| crystal | symmetry | system | observed | method | remark | result |
|---|---|---|---|---|---|---|
| C4 Mo1 Zr3 | #166 | - | - | r2SCAN | - | lattice parameter a 3.266 Å; lattice parameter c 31.94 Å |
| Hf1 S4 Ti1 | #10 | 2D slab, number of layers: 2 | - | PBE+D3(BJ) | - | electron affinity (EA) 5.70 eV |
| N5 Nb1 Ti4 | #87 | (1 0 0)-oriented surface, film thickness 13.5 Å | - | PBE | - | mean nearest-neighbour distance 2.054 Å; distance between the top and bottom atomic planes of the slab 12.87 Å; minimum interatomic distance 1.905 Å |
| Ag1 Au1 Nb2 Sc2 | #8 | (0 1 0)-oriented surface, film thickness 7.6 Å | - | PBE | - | surface energy σ 1.47 J/m2 |
| Hf1 Mg1 O6 Sr1 Ti1 | #25 | - | - | rVV10 | - | conduction-band effective mass 0.83 mₑ |
| LaAgO2 | P63/mmc | (11-20) surface, 9.6 Å film | - | r2SCAN | doubtful: it includes the strain energy of another functional's geometry | surface energy σ 0.78 J/m2 |
| C1 Hf4 N3 | #12 | - | - | PET-OMat-S (machine-learned potential) | - | lowest zone-center optical phonon frequency (negative if imaginary) 111.0 1/cm |
| Ga1 In3 Se3 Te1 | #156 | point defect $\mathrm{Br_{Te}}$, 1 in every 4 substituted | - | PBE+D4 | doubtful: it includes the strain energy of another functional's geometry | substitution energy E$_{sub}$ -0.34 eV |
| Hf1 O4 Zr1 | - | (010) surface slab, ~10 Å thick, indexed on the ordered crystal's axes, outermost O replaced by S | - | PBEsol | - | mean nearest-neighbour distance 2.169 Å; thickness d from the bottommost to the topmost atom 9.926 Å; distance from a substituent to the closest unsubstituted atom of the slab 2.595 Å |
| Fe1 Ti1 | #221 | point defect $\mathrm{Ag_{Fe}}$, 1 in every 16 substituted | - | r2SCAN | - | DOS within ~0.4 eV of E$_{F}$ 0.422 states/eV per atom |
| zincblende InN | - | - | InN (P63mc): volume = 15.39 Å³/atom (diffraction) | SevenNet-l3i5 (machine-learned potential) | - | volume 16.2 Å^3/atom |
| C4 Si3 Sn1 | #156 | - | - | PBE+D3(BJ) | - | calculated width of the largest electronic gap close to E$_{F}$ 1.175 eV; calculated gap between the highest occupied and lowest unoccupied levels 1.175 eV |
| InGa2N3 | Cm | - | - | PBEsol+D3(BJ) | - | directionally averaged hole effective mass (harmonic mean) 0.289 mₑ |
| Cd1 Hg1 S2 | - | (11$\bar{2}$0) surface slab, ~8 Å thick | - | rSCAN | - | ionization energy 6.21 eV |
| Li1 Zn3 | #194 | (0001)-oriented surface, film thickness 8.7 Å | - | PBE | - | surface energy σ 0.73 J/m2 |
| Heusler LiAg$_{2}$Sn | - | - | a = 6.592 Å (X-ray diffraction) | PBEsol | - | lattice parameter a 6.529 Å; calculated density 8.149 g/cc; mean nearest-neighbour distance 2.827 Å; minimum interatomic distance 2.827 Å |
| Nb1 S4 Ta1 | - | 2D slab | - | r2SCAN | doubtful: the cell and its end members may not have kept one structure | ΔE$_{mix}$ vs. isostructural 2D TaS$_{2}$ and 2D NbS$_{2}$ -4.499 meV/atom |
| C1 N1 Na1 O1 | #160 | neutral point defect $\mathrm{V_{N}}$, periodic cell with 32 atoms | - | PBE | - | net spin magnetic moment per cell 0.998 μ_B; maximum site-projected spin moment 0.305 μ_B |
| As6 Ga5 In1 | #6 | point defect $\mathrm{Sn_{As}}$ (site 3 of 6), 8.33% Sn substitution | - | HSEsol | doubtful | net spin magnetic moment per cell 0.253 μ_B; maximum site-projected spin moment 0.030 μ_B |
| Bi1 K1 Mg1 | #129 | neutral point defect $\mathrm{V_{Bi}}$, periodic cell with 24 atoms | undoped Bi1 K1 Mg1 (P4/nmm): band gap = 0.02 eV (single crystal, 5.2 K, scanning tunnelling spectroscopy) | r2SCAN | - | calculated width of the largest electronic gap close to E$_{F}$ 0.592 eV; calculated gap between the highest occupied and lowest unoccupied levels 0.000 eV |
| Ge1 Se1 Sn4 Te4 | #8 | neutral point defect $\mathrm{Ge_{Te}}$ (site 3 of 4), 30-atom cell, chemical potentials of the pure elements | - | RPBE | doubtful: it includes the strain energy of another functional's geometry | E$_{f}$ 1.05 eV |
| Hf1 Si2 Ti1 | #11 | - | - | r2SCAN | - | DOS within ~0.2 eV of E$_{F}$ 0.252 states/eV per atom |
| PtSeTe | P3m1 | sheet, 1 layer | - | rev-vdW-DF2 | - | workfunction 5.05 eV |
| Ba5 Si3 | #130 | neutral point defect $\mathrm{V_{Si}}$ (next to 9 Ba), periodic cell with 32 atoms | - | r2SCAN | - | DOS within ~0.4 eV of E$_{F}$ 0.563 states/eV per atom |
| Mn2 O7 V2 | #12 | (1 1 0)-oriented surface, film thickness 15.0 Å | - | MACE-MPA-0 (machine-learned potential) | - | surface energy σ 0.47 J/m2 |
| Ga4 In2 S3 Se3 | #8 | - | - | r2SCAN+D3(BJ) | - | calculated direct gap E$_{g}$,dir 1.409 eV |
| Se1 Te4 Zn5 | #44 | (1 0 0)-oriented surface, film thickness 4.2 Å | - | PBE+D3 | - | electron affinity (EA) 2.50 eV |
| TiTaSi4 | F222 | (110) surface, 6.2 Å film | - | PBEsol | - | surface energy σ 2.74 J/m2 |
| VPt3 | Pm-3m | - | a = 3.87 Å (diffraction) | PBE | - | lattice parameter a 3.919 Å |
| rock-salt InP | Fm-3m | - | - | PBEsol | doubtful | DOS within ~0.4 eV of E$_{F}$ 0.493 states/eV per atom |
| S2 Ti1 | #122 | (1 1 0)-oriented surface, film thickness 5.7 Å | bulk S2 Ti1 (CdI2 type, P-3m1): band gap = 0.3 eV (single crystal) | HSE03 | - | calculated band gap E$_{g}$ 1.65 eV |
| C2 Hf1 Si1 | #36 | +1.5% biaxial strain in the (10$\bar{1}$0) plane, indexed on the ordered cell | - | PBEsol | - | lattice parameter a 3.396 Å; cell length b 5.725 Å; lattice parameter c 10.87 Å |